When Zr2Nb in P4/nmm is calculated with DFT-HSE06, the calculated bandgap is 0.00 eV. When a 2D sheet of rhenium ditelluride in P-1 (1-layer) is calculated with rVV10, the calculated bandgap is 0.87 eV. We ran DFT-PBEsol on the (110) surface of Hf2ZrO in Pnna (9.4 Å film) and found that its calculated bandgap is 0.00 eV. When Pb5S2SeTe2 in C2/m is calculated with HISS, the calculated bandgap is 1.04 eV. When CdHg2S3 in Cmc21 is calculated with v2-sregTM, the calculated bandgap is 0.29 eV. We ran DFT-HSE06 on the (010) surface of LaPTe in Pnma (4.0 Å film) and found that its calculated bandgap is 1.19 eV. When Si2GeSn(010) surface in Fmm2 (14.5 Å slab, dangling bonds saturated with H) is calculated with EV93, the calculated bandgap is 0.70 eV. When Cu2Al(001) surface in I41/amd (film thickness 22.2 Å) is calculated with HISS, the calculated bandgap is 0.00 eV. We ran DFT-HSE06 on LiCuZnHfS4 in P222 and found that its calculated bandgap is 2.33 eV. We ran PBEsol+DMFT on La6IrCo in P-1 and found that its calculated bandgap is 0.00 eV. We ran BEEF-vdW on WRh2Co(100) surface in Ama2 (film thickness 8.5 Å) and found that its calculated bandgap is 0.00 eV. We ran DFT-HSE06 on strontium peroxide(100) surface in Immm (film thickness 6.3 Å) and found that its calculated bandgap is 3.00 eV. When V5Mo in C2/m is calculated with HISS, the calculated bandgap is 0.00 eV. When AlGeP(11-20) surface in P3m1 (film thickness 7.8 Å) is calculated with DFT (LDA), the calculated bandgap is 0.55 eV. We ran HSE12+SOC on the (010) surface of CsPdBr3 in C2/m (21.4 Å film) and found that its calculated bandgap is 3.17 eV. We ran HSEsol on Zr2Pt2Ga(100) surface in C2/c (film thickness 13.3 Å) and found that its calculated bandgap is 0.00 eV. We ran DFT-r2SCAN on V2Fe4Ni3Pt3 in I4/mmm and found that its calculated bandgap is 0.00 eV. We ran r2SCAN+D3(BJ) on orthorhombic copper germanium selenide in Imm2 and found that its calculated bandgap is 0.00 eV. When it is measured, the band gap is 0.8 eV (thermal gap). When Ag4Zn(100) surface in C2/m (film thickness 9.5 Å) is calculated with HSEsol, the calculated bandgap is 0.00 eV. When a (110) film of Fe4PtNi (about 8 Å thick (on the ordered crystal's own axes), with Cu for the outermost Fe) is calculated with DFT-HSE06, the calculated bandgap is 0.00 eV. When TiSiGe in Pm is calculated with DFT-HSE06, the calculated bandgap is 0.00 eV. We ran DFT-PBEsol on BaSrPd2Zn2 in C2/m and found that its calculated bandgap is 0.00 eV. When the (010) surface of BaMgF4 in Cmcm (21.6 Å film) is calculated with HISS+SOC, the calculated bandgap is 9.77 eV. In the lab, bulk BaMgF4 (Cmc21) shows an optical gap of 9.5 eV (absorption onset from transmission and excitation spectra). We ran rVV10 on Pd4Ag(001) surface in Immm (film thickness 20.8 Å) and found that its calculated bandgap is 0.00 eV.